DFT results

Compound  Symmetry  System  Functional  Result  experiment
monoclinic Mg2CdSe3  No. 15  -  r²SCAN+rVV10  heat of formation -1.2 eV/atom  -
L12 Fe3Ni  No. 221  (111) slab  r²SCAN  WF 4.9 eV  -
orthorhombic TiSn7O16  No. 71  point defect Cu_Sn  the study of a defect (r²SCAN, against HSE06's band edges)  defect formation energy E_f (EF at midgap, most favorable chemical potentials) 2.30 eV  -
CaFe2O4-type SrY2O4  -  -  DD-r²SCANH with spin-orbit coupling  calculated energy gap 6.5 eV  band gap = 6.1 eV (vacuum-ultraviolet reflectance)